Calculated properties

Within HSE06, a selenium dopant on a sulfur site (Se_S) (6-fold site) in Sc6ZrS8 (No. 225) (sublattice concentration 1/32) is found to have a D(E) averaged from about 0.4 eV below to about 0.4 eV above E_F of 0.410 states/eV per atom.
Within PBEsol, Mn2Al5Cd7 (No. 5) (remark: doubtful: the cell and its end members may not have kept one structure) is found to have an alloy formation enthalpy from the Cmcm parent compounds MnAl6 and MnCd6 of 93.42 meV/atom.
The (100) surface plane of Ca4BiTe2I (No. 139) (9.5 Å thick film) was studied in HSE06, where its IP equals 4.22 eV.
LaAg4Sn (No. 216) was studied in HSE06, where its D(E) averaged from about 0.4 eV below to about 0.4 eV above E_F equals 0.418 states/eV per atom.
Within r2SCAN, MoAl5 (No. 167) is found to have a unit-cell edge length a of 4.901 Å and a unit cell dimension c of 26.23 Å. In experiments on it, a = 4.951, c = 26.23 Å (diffraction).
Within PBEsol, Y2Pt2In3 (No. 12) is found to have a lowest zone-center optical phonon frequency (negative if imaginary) of 66.46 cm^-1.
Within r2SCAN+SOC, a neutral S vacancy (next to 1 Mo and 2 Ta) in TaMoS2Se2 (Pmc21) (24-atom cell) is found to have a D(E) averaged from about 0.4 eV below to about 0.4 eV above E_F of 0.356 states/eV per atom.
NbMo2Al12 (Cm) was studied in SevenNet-l3i5 (machine-learned potential), where its heat of formation equals -0.29 eV/atom.
Within HSE06+D3(BJ), a 2D sheet of SnSb3Te6 (No. 8) (2-layer-thick film) is found to have a WF of 4.97 eV.
Within MACE-MPA-0 (machine-learned potential), LiCdTi2Al2Ga2 (No. 42) is found to have a Hill-averaged shear modulus G_H of 58.35 GPa, a VRH Young's modulus of 144.2 GPa, a highest Γ-point phonon frequency of the simulation cell of 405.2 cm^-1, an alloy formation enthalpy from the Pmm2 parent compounds CdTiAlGa and LiTiAlGa of 8.369 meV/atom, a Poisson's ratio (Hill) of 0.236 and a v_L (polycrystal) of 5.659 km/s.
Within SCAN+rVV10, a thin (001)-oriented layer of RbTiSe2 (thickness: approx. 8 Å, indexing: ordered cell) is found to have an E_vac − E_CBM of 3.88 eV.
Within PBEsol, the (001) surface of ZrPtSi2 (Cmcm) (5.9 Å film) is found to have a WF of 4.37 eV.